DFT results

According to HSE06, Pd<sub>3</sub>InSn<sub>2</sub> [P6/mmm, no. 191] (remark: doubtful: it includes the strain energy of another functional's geometry) has a formation energy per atom of -0.65 eV/atom.
At the PET-MAD-S 1.6 (machine-learned potential) level, zinc blende mercury selenide shows a Hill-averaged shear modulus G<sub>H</sub> of 12.62 GPa, a modulus of elasticity (Hill average) of 34.69 GPa, a C<sub>11</sub> of 54.32 GPa, a C<sub>12</sub> of 41.78 GPa, a C<sub>44</sub> of 20.10 GPa and a Poisson's ratio (Hill) of 0.374. In the lab, HgSe (F-43m) shows a shear modulus of 14.8 GPa (isotropic average of measured elastic constants), a C11 of 69 GPa (0 K, 10 MHz ultrasonic pulse-echo), a C12 of 51.9 GPa, a C44 of 22.7 GPa (ultrasonic wave velocities) and a Poisson's ratio of 0.361 (isotropic average of measured elastic constants).
According to WC, Sc<sub>3</sub>CoIn [P6<sub>3</sub>/mmc, no. 194] has a DOS within ~0.2 eV of E<sub>F</sub> of 0.976 states/eV per atom.
According to PET-MAD-S 1.6 (machine-learned potential), KLiCrO<sub>4</sub> [I-4, no. 82] (+2% biaxial strain in the (001) plane) has an average volume per atom of 17.4 Å^3/atom. In the lab, unstrained KLiCrO4 (Pna21) shows a volume of 15.01 Å³/atom (diffraction).
According to HSE06, Ta<sub>5</sub>NbC<sub>3</sub> [P31m, no. 157] has an average volume per atom of 13.8 Å^3/atom.
At the r2SCAN level, Co<sub>2</sub>NiAl<sub>4</sub> [R-3m, no. 166] shows an average volume per atom of 12.7 Å^3/atom.
According to r2SCAN, Ti5Rh3 [Im-3m] has a bulk elastic modulus of 181 GPa.
At the HSE06 level, Ga5NPAs3 [P1] (P1 order with 40% unlike pairs) shows a calculated VBM–CBM gap of 0.72 eV.
According to PET-OMat-S (machine-learned potential), W<sub>2</sub>MnPtNi<sub>2</sub> [P4mm, no. 99] (-0.8% biaxial strain in the (100) plane) has a strain-induced change in total energy of 2.436 meV per atom and a direction-averaged in-plane stress σ<sub>ip</sub> (positive for tension) of -3.669 GPa.
According to rVV10, Pd<sub>3</sub>Nb<sub>2</sub>S<sub>8</sub> [P-3m1, no. 164] (remark: doubtful) has a harmonic mean of the directional hole effective masses of 1.729 mₑ.
According to LAK, tantalum [Im-3m, no. 229] (+0.5% biaxial strain in the (111) plane) has a DOS within ~0.2 eV of E<sub>F</sub> of 1.285 states/eV per atom, an avg. Fermi velocity v<sub>F</sub> of 5.726 10⁵ m/s, a strain-induced change in total energy of 0.982 meV per atom and a direction-averaged in-plane stress σ<sub>ip</sub> (positive for tension) of 1.660 GPa.
According to WC, Y2PdAg [Fm-3m] has a formation energy per atom of -0.62 eV/atom.
According to HSE06, cobalt phosphoselenide [P2<sub>1</sub>3, no. 198] (on the lattice of CoPS) has a calculated VBM–CBM gap of 1.76 eV.
At the PBEsol level, a nanosheet of TaSSe (+3% uniaxial strain along a shortest lattice vector, other dimensions held) (remark: doubtful) shows a vacuum work function of 5.80 eV.
According to WC, TlSbF<sub>8</sub> [Amm2, no. 38] (remark: doubtful: it relaxed to a cell whose proportions differ from the given one's by over 8%) has a formation energy per atom of -1.94 eV/atom.
At the DD-r2SCANH level, selenium dioxide [Fm-3m, no. 225] shows a calculated VBM–CBM gap of 1.05 eV.